compound, symmetry, case, theory, remark, result, observed
monoclinic Al1 Ga2 In1 O6, Cm, "ε_[001] = -1%, uniaxial", DFT (LDA), doubtful, hole mass (harmonic mean over directions) 2.986 m_e, -
tetragonal Hf1 N5 Ta4, I4/mmm, under 3 GPa, PET-OMat-S (machine-learned potential), -, volume 10.9 Å³/atom, -
orthorhombic Ir1 Ni3 Si8, Cmmm, -, GFN1-xTB (tight binding), -, volume 15.4 Å³/atom, -
monoclinic N2 O1 Si1 Ti1, P21, -, MS2, -, calculated band gap 2.78 eV, -
orthorhombic O8 V3 W1, Cmmm, at the lattice parameters of Nb3WO8, LAK, -, magnetic moment 0.42 μB/atom, -
AuNiIn8, C222, -, DFT-PBE, "doubtful: the k-mesh, or the interpolation on it, may be too coarse", density of states within about 0.2 eV of the Fermi level 0.464 states/eV per atom, -
cubic Ti, Im-3m, -, GFN1-xTB (tight binding), doubtful: the cell is unstable against strain in DFT, elastic constant C11 107.0 GPa; elastic constant C12 152.6 GPa; elastic constant C44 93.71 GPa, -
TlGaSeTe, R3m, -, DFT-HSE06, -, calculated band gap 0.51 eV, -
orthorhombic Ge1 Si3 Ta1 W3, Pmm2, -, DFT-PBE, doubtful: it includes the strain energy of another functional's geometry, formation energy 0.10 eV/atom, -
monoclinic Ni4B3, -, +1% biaxial strain parallel to (001), DFT (LDA), -, longest distance from Ni to its first shell of neighbours 2.228 Å; strain normal to the (001) plane -0.939 %, -
MnZn3, Pm-3m, -, DFT (LDA), not the ground state, bulk modulus 120 GPa, -
monoclinic C2 Si3, Cm, -, DFT-PBEsol, -, density of states within about 0.2 eV of the Fermi level 0.129 states/eV per atom, -
WS2, -, sheet, DFT-PBEsol, -, work function 5.61 eV, -
trigonal Bi1 Ge2 S5 V1, P3m1, under 3 GPa, HSEsol, -, magnetic moment 0.22 μB/atom, -
Si2GeO6, C222, "+2.25% biaxial strain in the (001) plane, other dimensions held", DFT-PBEsol, -, electron effective mass 0.53 m_e, -
tetragonal Cu1 Pt1 Te2, P4/mmm, -, DFT-PBEsol, -, density of states within about 0.2 eV of the Fermi level 0.579 states/eV per atom; mean Fermi velocity 8.456 10⁵ m/s, -
trigonal Mg1 S1, P3m1, +1% biaxial strain parallel to (0001), DFT-PBE, -, static dielectric constant 6.8, "unstrained Mg1 S1 (rock salt, Fm-3m): static permittivity 11"
cubic Ni1 Si1 Ti1, F-43m, -, DFT-PBEsol, -, formation energy -0.82 eV/atom, -
monoclinic Ge1 Si1 W1, C2/m, -, BLYP, doubtful: it includes the strain energy of another functional's geometry, formation energy 0.27 eV/atom, -
monoclinic Ge1 Si1, Cm, -, DFT-PBEsol, -, lattice constant a 20.41 Å; lattice constant b 3.932 Å; lattice constant c 5.554 Å; density 3.898 g/cm³; mean distance to the nearest neighbour 2.383 Å; β of the conventional cell 105.7 °, -
trigonal Ge4 Si1 Sn3, P3m1, -, optB88-vdW, doubtful: it includes the strain energy of another functional's geometry, formation energy 0.10 eV/atom, -
tetragonal Mg2 O6 Ti1 Zr1, I4mm, -, SevenNet-l3i5 (machine-learned potential), -, formation energy -2.73 eV/atom, -
trigonal Cd1 Se2 Zn1, P3m1, -, GW (G0W0 from PBE), -, calculated smallest direct gap 1.577 eV, "Cd1 Se2 Zn1 (alloy, F-43m): band gap 2.1 eV (experimental value quoted from Adachi's 2009 compilation)"
AlN, P63/mmc, -0.75% uniaxial strain along [11-20], DFT-PBEsol, -, lattice constant a 2.837 Å; lattice constant c 4.859 Å; density 4.038 g/cm³; mean distance to the nearest neighbour 2.032 Å; shortest distance from N to its first shell of neighbours 2.032 Å; longest distance from N to its first shell of neighbours 2.044 Å, "unstrained AlN (hexagonal, P63mc): density 3.25 g/cm³ (293 K)"